Calculated properties

We ran PBEsol on MoWTa [Fmm2] (under biaxial strain of -0.8% in the (001) plane) and found that its mean density of states in a window of roughly ±0.2 eV centred on EF is 0.458 states/eV per atom and its average Fermi velocity is 8.184 10⁵ m/s.
When ZnSrF4 [Cmc21] (lattice parameters set to BaZnF4 values) is calculated with r²SCAN, the conduction-band effective mass is 0.53 m₀.
When CoF2 [P42/mnm] (-3.6% biaxial strain in the (001) plane) is calculated with PBEsol+U, the net spin moment is 0.00 μ_B/atom.
When BaAl2TiO6 [R32] is calculated with PBE, the cell volume per atom is 11.2 Å³/atom.
When B2 FeCo is calculated with r²SCAN+rVV10, the cell volume per atom is 11.3 Å³/atom. Experimentally, it has a volume of 11.66 Å³/atom (diffraction).
We ran PET-OMAD-S (machine-learned potential) on Ti3VC2N2 [R-3m] (+1.6% uniaxial strain along [0001]) and found that its cell volume per atom is 9.3 Å³/atom.
When cubic strontium tin oxide [Pm-3m] (P = 7.5 GPa) is calculated with HSE06@PBE, the computed energy band gap is 3.33 eV. In experiments on SrSnO3 (Pnma) at ambient pressure, the band gap is 4.0 eV (approximate value).
When L12 AuAg3 is calculated with r²SCAN, the mean density of states in a window of roughly ±0.2 eV centred on EF is 0.258 states/eV per atom.
We ran r²SCAN on SnLiKN2 [P-4m2] and found that its computed direct gap Eg,dir is 1.029 eV.
When Gd2NClI2 [P-4m2] is calculated with SevenNet-l3i5 (machine-learned potential), the cell volume per atom is 26.9 Å³/atom.
We ran PBE on body-centered cubic wolfram and found that its mean density of states in a window of roughly ±0.2 eV centred on EF is 0.458 states/eV per atom, its average Fermi velocity is 8.043 10⁵ m/s, its modulus of rigidity (Hill average) is 157.2 GPa, its isotropic Young's modulus in the Voigt–Reuss–Hill (VRH) scheme is 403.5 GPa, its elastic stiffness c11 is 526.6 GPa and its elastic stiffness c12 is 202.4 GPa. In experiments on it, the shear modulus is 150 GPa (soft), the Young's modulus is 407 GPa (wire), the C11 is 513 GPa (single crystal) and the C12 is 204.37 GPa (cubic, single crystal, 297 K).
When CrTiCN [R3m] is calculated with SevenNet-0 (machine-learned potential) (remark: not the ground state; without LO-TO splitting), the highest optical phonon frequency at Γ is 796 cm-1.